Calculated properties

1. MoCr2TaN4 [Pmm2, no. 25]: PBEsol calculated band gap 0.0 eV
2. Bi2Hg3S2Cl8 [C2/m, no. 12]: r2SCAN+rVV10 calculated band gap 3.4 eV [measured: band gap = 3.26 eV (optical measurement)]
3. Zn2CdS2Te [P3m1, no. 156]: PW91 calculated band gap 0.0 eV
4. 2H-ZnS: HSE03 calculated band gap 3.3 eV [measured: band gap = 3.91 eV (2H, 2 K, gap at Gamma)]
5. PbGe [P63mc, no. 186], biaxially strained by -0.75% in the (11-20) plane: LDA (VWN) calculated band gap 0.0 eV
6. P4S3Se3 [Cm, no. 8], biaxially strained by -1.2% in the (001) plane: PBE+D3(BJ) calculated band gap 0.0 eV
7. PdBaF4 [I4/mcm, no. 140], biaxially strained by -2.25% in the (110) plane: PBE calculated band gap 1.3 eV
8. anatase TiO2: LDA calculated band gap 2.0 eV [measured: band gap = 3.3 eV (anatase)]
9. Rb2IBr [P4/mmm]: HSE06 calculated band gap 4.3 eV
10. Al3P2As [P3m1], on the lattice of Ga3P2As: GW (G₀W₀@PBE) calculated band gap 2.0 eV
11. MnSrSbF [P4/nmm, no. 129], +3% [001] uniaxial strain: PBEsol calculated band gap 0.3 eV
12. WTiSe5 [Pmn21, no. 31], 2.5 GPa: r2SCAN+rVV10 calculated band gap 0.4 eV
13. 3R-WS2, [1-100]–[0001] shear strain: +3.6%: LDA (VWN) calculated band gap 0.8 eV [measured: unstrained WS2 (3R, R3m): optical gap = 2.07 eV]
14. Mg5SeTe4 [I-4, no. 82]: PBE calculated band gap 2.3 eV
15. γ-GaSe, biaxially strained by +2% in the (0001) plane: PBE0@PBE (remark: doubtful: the step to a band edge, which was taken from another method's bands, may not hold here) calculated band gap 1.2 eV [measured: unstrained GaSe (R3m): band gap = 2.1 eV (Photoluminescence)]
16. GaBP2 [P-6m2, no. 187]: PBE0@PBE (remark: doubtful: the step to a band edge, which was taken from another method's bands, may not hold here) calculated band gap 1.2 eV